{"formula": "rhombohedral HgGeO3", "sg": "R32", "case": "pressure: 6 GPa", "xc": "r2SCAN", "calculated bandgap energy [eV]": 0.00}
{"formula": "matlockite (PbFCl)", "case": "pressure: 6 GPa", "observed": "PbFCl (P4/nmm) at ambient pressure: band gap = 5.2 eV (single crystal, reflection spectroscopy)", "xc": "AM05", "calculated bandgap energy [eV]": 3.36}
{"formula": "monoclinic CaCu2ZrS4", "sg": "Pc", "xc": "HSE06", "calculated bandgap energy [eV]": 1.71}
{"formula": "LaNbO4", "sg": "P21", "observed": "LaNbO4 (C2/c): optical gap = 4.35 eV (from a fit that allows for excitons, at an unstated temperature, by diffuse reflectance, on a powder)", "xc": "HSE03", "calculated bandgap energy [eV]": 4.56}